Within GGA-PBE, O<sub>3</sub>Sc<sub>2</sub> (space group #167) (remark: doubtful) is found to have a reciprocal of the direction-averaged inverse hole effective mass of 1.535 m₀.

Within LAK, HfTiV2Si4 (space group Pm) (remark: doubtful: it includes the strain energy of another functional's geometry) is found to have an E<sub>form</sub> of -0.50 eV atom⁻¹.

Within GGA-PBEsol, calcite-type VBO3 (space group R-3c) (-1.2% biaxial strain in the (0001) plane) is found to have a magnetization M of 0.40 μB/atom. In the lab, unstrained VBO3 (R-3c) shows a net moment of 0.362 μB/atom (from static magnetisation).

Within LDA, ordered InGa<sub>0.5</sub>Al<sub>0.5</sub>O<sub>3</sub> (space group #8) (remark: doubtful: it includes the strain energy of another functional's geometry) is found to have an E<sub>form</sub> of -2.25 eV atom⁻¹.

NbO<sub>5</sub>Ta (space group #107) was studied in PET-OMat-S+D3(BJ) (machine-learned potential), where its cell volume per atom equals 19.3 A^3/atom.

Al<sub>2</sub>CGeMg (space group #156) (under 1.5 GPa) was studied in BLYP, where its D(E) averaged from about 0.2 eV below to about 0.2 eV above E<sub>F</sub> equals 0.156 states/eV per atom.

Within PW91, ordered AlP<sub>0.25</sub>Sb<sub>0.75</sub> (space group #25) ((001) in-plane biaxial strain of +2%) is found to have a calculated minimum vertical band gap of 0.672 eV.

Al<sub>4</sub>As<sub>7</sub>Ga<sub>3</sub> (space group #160) was studied in GGA-PBE, where its E<sub>form</sub> equals -0.43 eV atom⁻¹.

AuI<sub>6</sub>LiTa (space group #146) was studied in rev-vdW-DF2, where its cell volume per atom equals 33.3 A^3/atom.

N<sub>6</sub>Ti<sub>3</sub>VW<sub>2</sub> (space group #38) (under 2 GPa) was studied in GGA-PBE, where its cell volume per atom equals 9.6 A^3/atom.

Ba<sub>2</sub>LaO<sub>6</sub>V (space group #12) was studied in GGA-PBEsol, where its cell volume per atom equals 14.9 A^3/atom.

Within PET-OMat-S (machine-learned potential), ordered Cd<sub>0.5</sub>Hg<sub>0.5</sub>Se (space group #115) is found to have a lowest q = 0 optical phonon frequency ν<sub>opt</sub> (minus sign if imaginary) of 26.68 cm^-1.

Within GGA-PBEsol, AgLiS (space group #63) is found to have an E<sub>form</sub> of -0.61 eV atom⁻¹.

Within optB88-vdW, CoAg (space group P3m1) is found to have a D(E) averaged from about 0.2 eV below to about 0.2 eV above E<sub>F</sub> of 0.619 states/eV per atom, a ⟨v<sub>F</sub>⟩ of 4.514 10⁵ m/s, a degree of spin polarisation around E<sub>F</sub> of -51.22 % and a largest local spin magnetic moment μ<sub>spin</sub> of 1.661 μB.

Within LDA, ordered GaSe<sub>0.5</sub>S<sub>0.5</sub> (space group #187) is found to have an electron band mass of 0.15 m₀.

In2SeS (space group R3m) (at 6 GPa) was studied in GGA-PBE, where its calculated minimum vertical band gap equals 0.815 eV.

Within GGA-PBEsol, ordered Sc<sub>0.5</sub>Al<sub>0.5</sub>N (space group #123) is found to have a second-order elastic constant C<sub>33</sub> of 404.8 GPa and a second-order elastic constant C<sub>44</sub> of 202.2 GPa.

Within MACE-MPA-0 (machine-learned potential), Hf2PtNiSn2 (space group R3m) is found to have a cell volume per atom of 20.3 A^3/atom.

ordered Sc<sub>0.5</sub>In<sub>0.5</sub>N (space group #156) was studied in PET-MAD-S 1.6 (machine-learned potential), where its B<sub>0</sub> equals 196 GPa.

Mg14AlSb (space group P-6m2) was studied in r²SCAN (remark: doubtful: the k-mesh, or the interpolation on it, may be too coarse), where its unit cell dimension a equals 6.347 Å and its lattice constant c equals 10.08 Å.

Li2TaNbO6 (space group R3) was studied in HSE06@PBE, where its calculated VBM–CBM gap equals 5.98 eV.

Within r2SCAN+D3(BJ), AsO<sub>4</sub>P (space group #62) ((100) in-plane biaxial strain of -3%) is found to have a unit cell dimension a of 8.551 Å, a b lattice parameter of 4.883 Å, a lattice constant c of 6.902 Å, a theoretical density of 3.915 g/cc, a mean nearest-neighbour distance of 1.570 Å and a shortest P–X distance (X in the first shell) of 1.479 Å. Experimentally, AsO4P (Pnma) has a = 8.431, b = 5.023, c = 7.204 Å (diffraction, on the paper's own axes).

Within HSE, ordered CdS<sub>0.4</sub>Se<sub>0.2</sub>Te<sub>0.4</sub> (space group #160) (-2.25% uniaxial deformation along [0001]) is found to have a calculated VBM–CBM gap of 0.95 eV.

MoN<sub>2</sub>Ti (space group #164) (ε<sub>biax</sub> = +1.5% in the (0001) plane, all other strains zero) was studied in r²SCAN (remark: doubtful), where its D(E) averaged from about 0.2 eV below to about 0.2 eV above E<sub>F</sub> equals 0.329 states/eV per atom.

CoNiO<sub>2</sub> (space group #166) was studied in GGA-PBE (remark: doubtful), where its D(E) averaged from about 0.2 eV below to about 0.2 eV above E<sub>F</sub> equals 0.434 states/eV per atom.

Within rev-vdW-DF2, Hf2Zr3S7Se3 (space group P3m1) (+1.5% biaxial strain in the (0001) plane) is found to have an electron band mass of 0.76 m₀.

Within r²SCAN, ordered Mg<sub>0.5</sub>Zn<sub>0.5</sub>O (space group #156) (under 10 GPa) is found to have an ε(0) of 6.5.

SnPbSi2Ge4 (space group I-4) was studied in GGA-PBEsol, where its E<sub>form</sub> equals 0.11 eV atom⁻¹.

HfTiIr2Si4 (space group Pm) was studied in r²SCAN, where its unit cell dimension a equals 4.680 Å, its b lattice parameter equals 3.879 Å, its lattice constant c equals 6.484 Å, its theoretical density equals 10.20 g/cc, its mean nearest-neighbour distance equals 2.415 Å and its conventional-cell β equals 90.78 deg.

MoS<sub>5</sub>Ti (space group #31) was studied in PET-MAD-S 1.6 (machine-learned potential) (remark: doubtful: it relaxed to a cell whose proportions differ from the given one's by over 8%), where its B<sub>0</sub> equals 26 GPa.

Within LDA, Al<sub>2</sub>N<sub>4</sub>ScY (space group #8) is found to have an E<sub>form</sub> of -1.75 eV atom⁻¹.

ClO<sub>4</sub>PSc<sub>4</sub> (space group #12) was studied in SevenNet-l3i5 (machine-learned potential) (remark: without LO-TO splitting), where its highest phonon wavenumber at q = 0 (without LO–TO splitting) equals 593 cm^-1.